{"formula": "strontium magnesium antimonide SrMg5Sb4", "sg": "P-3m1, no. 164", "case": "p-type carriers", "xc": "HSE06 with spin–orbit coupling", "peak τ-scaled power factor σS²/τ at 300 K under the constraint abs(S) ≥ 100 μV K⁻¹ [×10¹⁰ W/(m K² s)]": 2.7}
{"formula": "MnAuTe2", "sg": "R-3m", "xc": "r²SCAN+rVV10", "electric field gradient (EFG) V_zz at gold nuclei [×10²¹ V/m²]": -41.0, "η_Q(Au)": 0.00, "absolute value of eQV_zz/h at the gold nucleus [MHz]": 543, "highest Au NQR frequency [MHz]": 271}
{"formula": "lanthanum tungsten oxide La2WO6", "sg": "Pmn21, no. 31", "case": "W-on-La antisite defect, 4b site (0.16, 0.01, 0.51), under growth conditions most favorable to the defect", "xc": "r²SCAN with HSE06 band edges", "remark": "further charges may be stable", "E_f(q = +3, E_F = E_VBM) [eV]": -7.85, "E_f(q = +2, E_F = E_VBM) [eV]": -4.54, "E_f(q = +1, E_F = E_VBM) [eV]": -0.84}
{"formula": "intermetallic SrCa2LaPt", "sg": "P4/mmm, no. 123", "case": "neutral vacant La site, La-rich limit", "xc": "r2SCAN meta-GGA", "remark": "ends as Sr on La's site beside a vacancy of Sr", "ΔE_f [eV]": 1.2}
{"formula": "GeSi2O6", "sg": "C2/c, no. 15", "case": "at 600 kelvin", "xc": "r2SCAN meta-GGA", "κ_ph ∥ a [W/m·K]": 3.9, "b-axis lattice thermal conductivity [W/m·K]": 2.4, "lattice thermal conductivity along [001] [W/m·K]": 3.6}
{"formula": "LaCuOTe", "sg": "P4/nmm", "case": "on the r2SCAN structure", "xc": "G0W0 from PBE", "calculated smallest direct gap [eV]": 2.33, "observed": "band gap 2.3 eV (ZrCuSiAs type)"}
{"formula": "FePt2", "sg": "Cmcm", "xc": "r²SCAN with spin–orbit coupling", "MCA constant [MJ/m³]": 0.039, "magnetic anisotropy ΔE [meV per magnetic atom]": 0.010}
{"formula": "intermetallic Y5Sc4Ir4", "sg": "I4/m, no. 87", "xc": "r2SCAN meta-GGA", "absolute value of eQV_zz/h at the iridium nucleus [MHz]": 430, "highest Ir NQR frequency [MHz]": 234}
{"formula": "bismuth indium tin selenide Bi3InSn2Se8", "sg": "C2/m, no. 12", "case": "Mn replacing In", "xc": "r²SCAN+rVV10 with HSE06 band edges", "remark": "further charges may be stable", "acceptor ionization energy (0/-1) [eV]": 0.17, "(0/-1) defect level below the bottom of the conduction band [eV]": 0.48}
{"formula": "lead titanium oxide PbTiO4", "sg": "I41md, no. 109", "case": "CB electrons", "xc": "HSE06 with spin–orbit coupling", "Seebeck coefficient S at T = 900 K and doping concentration 1e+18 cm⁻³ [uV/K]": -588, "Seebeck coefficient S at T = 900 K and doping concentration 1e+19 cm⁻³ [uV/K]": -393, "Seebeck coefficient S at T = 900 K and doping concentration 1e+20 cm⁻³ [uV/K]": -221, "Seebeck coefficient S at T = 900 K and doping concentration 1e+21 cm⁻³ [uV/K]": -97}
{"formula": "intermetallic NbV2Co9", "sg": "P4/mmm, no. 123", "xc": "r²SCAN with spin–orbit coupling", "MCA constant [MJ/m³]": -0.45, "magnetic anisotropy ΔE [meV per magnetic atom]": -0.035}
{"formula": "zirconium iridium nitride Zr4Ir2N", "sg": "Fd-3m, no. 227", "xc": "r2SCAN meta-GGA", "electric field gradient (EFG) V_zz at iridium nuclei [×10²¹ V/m²]": 10.2, "η_Q(Ir)": 0.00, "absolute value of eQV_zz/h at the iridium nucleus [MHz]": 202, "highest Ir NQR frequency [MHz]": 101}
{"formula": "lutetium iron carbide LuFeC2", "sg": "Amm2, no. 38", "xc": "r²SCAN with spin–orbit coupling", "orbital magnetic moment of lutetium with spins along the a axis [Bohr magnetons]": -0.009, "orbital magnetic moment of iron with spins along the a axis [Bohr magnetons]": 0.043, "lutetium orbital moment m_orb for S ∥ c [Bohr magnetons]": -0.011}
{"formula": "intermetallic Fe2Co", "sg": "I4/mmm, no. 139", "xc": "r²SCAN with spin–orbit coupling", "magnetic anisotropy ΔE [meV per magnetic atom]": -0.0027}
{"formula": "Ba8SbP4", "sg": "F-43m, no. 216", "xc": "r²SCAN+rVV10", "magnetic moment [μ_B/atom]": 0.0}
{"formula": "intermetallic Y3NiAu", "sg": "C2/m, no. 12", "xc": "r2SCAN meta-GGA", "absolute value of eQV_zz/h at the gold nucleus [MHz]": 131, "highest Au NQR frequency [MHz]": 68.4}
{"formula": "niobium iridium selenide Nb2IrSe6", "sg": "C2/m, no. 12", "case": "Mössbauer signal from 193Ir nuclei", "xc": "r²SCAN+rVV10", "QS(Ir) [mm/s]": 1.35, "electric field gradient (EFG) V_zz at iridium nuclei [×10²¹ V/m²]": 8.32, "η_Q(Ir)": 0.57}
{"formula": "zirconium gold nitride Zr3AuN", "sg": "Cmcm, no. 63", "xc": "r2SCAN meta-GGA", "electric field gradient (EFG) V_zz at gold nuclei [×10²¹ V/m²]": 32.1, "η_Q(Au)": 0.59, "absolute value of eQV_zz/h at the gold nucleus [MHz]": 424, "highest Au NQR frequency [MHz]": 224}
{"formula": "La8AuGe5", "sg": "I-4", "case": "197Au Mössbauer spectrum", "xc": "r2SCAN meta-GGA", "QS(Au) [mm/s]": -4.10, "electric field gradient (EFG) V_zz at gold nuclei [×10²¹ V/m²]": -38.7, "η_Q(Au)": 0.00}
{"formula": "Sr3B6O11F2", "sg": "P21, no. 4", "case": "O-on-F antisite defect, 2a (0.34, 0.44, 0.9)", "xc": "HSE06 hybrid DFT", "acceptor ionization energy (0/-1) [eV]": 2.09, "(0/-1) defect level below the bottom of the conduction band [eV]": 5.15}
{"formula": "MgHfPd2Bi2", "sg": "I-42d", "xc": "r2SCAN meta-GGA", "absolute value of eQV_zz/h at the hafnium nucleus [MHz]": 133, "highest Hf NQR frequency [MHz]": 28.5}
{"formula": "nickel chromium sulfide NiCr2S4", "sg": "C2/m, no. 12", "xc": "r2SCAN meta-GGA", "T_N [K]": 157, "magnetic transition temperature from mean-field theory (MFT) [K]": 255, "observed": "Néel temperature 180 K (by neutron diffraction, on a powder)"}
{"formula": "Ba2ZnN2", "sg": "I4/mmm", "case": "interstitial Ba, in the growth that favours it most", "xc": "r²SCAN with HSE06 band edges", "remark": "further charges may be stable", "E_f(q = +2, E_F = E_VBM) [eV]": 0.70, "E_f(q = +1, E_F = E_VBM) [eV]": 1.93, "E_f(q = 0, E_F = E_VBM) [eV]": 3.20}
{"formula": "intermetallic Ta6Mo2Os", "sg": "C2/m, no. 12", "case": "Mössbauer signal from 189Os nuclei", "xc": "r2SCAN meta-GGA", "Mössbauer quadrupole coupling of osmium [mm/s]": 3.73, "electric field gradient (EFG) V_zz at osmium nuclei [×10²¹ V/m²]": 5.23, "η_Q(Os)": 0.08}
{"formula": "barium lanthanum titanium oxide BaLa3Ti4O12", "sg": "P1, no. 1", "xc": "r²SCAN+U", "magnetic moment [μ_B/atom]": 0.1}
{"formula": "3R-CaGe2", "xc": "HSE06 with spin–orbit coupling", "thermopower S (undoped, a direction, 300 K) [uV/K]": -32, "thermopower S (undoped, a direction, 600 K) [uV/K]": -56, "thermopower S (undoped, a direction, 900 K) [uV/K]": -73, "thermoelectric power of the undoped crystal parallel to the c axis at 300 K [uV/K]": -15, "thermoelectric power of the undoped crystal parallel to the c axis at 600 K [uV/K]": -23, "thermoelectric power of the undoped crystal parallel to the c axis at 900 K [uV/K]": -24}
{"formula": "Y2MoO6(100)/MgIn2S4(100) stack", "xc": "r²SCAN+rVV10", "W_sep [J/m^2]": 0.90, "interfacial dipole shift [eV]": -0.47}
{"formula": "intermetallic SrAuZn3", "sg": "I4mm, no. 107", "case": "Mössbauer signal from 197Au nuclei", "xc": "r2SCAN meta-GGA", "QS(Au) [mm/s]": -0.98, "electric field gradient (EFG) V_zz at gold nuclei [×10²¹ V/m²]": -9.26, "η_Q(Au)": 0.00}
{"formula": "C", "sg": "Fd-3m", "case": "Ce on C's site, in the growth that favours it most", "xc": "r²SCAN with HSE06 band edges", "E_f(q = +2, E_F = E_VBM) [eV]": 16.44, "E_f(q = +1, E_F = E_VBM) [eV]": 17.24, "E_f(q = 0, E_F = E_VBM) [eV]": 18.81, "E_f(q = -1, E_F = E_VBM) [eV]": 23.60}
{"formula": "gold aluminum bromide AuAlBr5", "sg": "C2/c, no. 15", "case": "Mössbauer signal from 197Au nuclei", "xc": "r²SCAN+rVV10", "QS(Au) [mm/s]": 1.43, "electric field gradient (EFG) V_zz at gold nuclei [×10²¹ V/m²]": 11.7, "η_Q(Au)": 0.99}
{"formula": "intermetallic Ti4Pt2Zn5", "sg": "P2/m, no. 10", "xc": "r2SCAN meta-GGA", "electric field gradient (EFG) V_zz at platinum nuclei [×10²¹ V/m²]": -9.07, "η_Q(Pt)": 0.33}
{"formula": "K2Zr(BO3)2", "sg": "R-3m, no. 166", "case": "Nb replacing Zr, at the defect's most favorable μ limit", "xc": "r²SCAN with HSE06 band edges", "formation energy (E_F = E_g/2) [eV]": -0.18}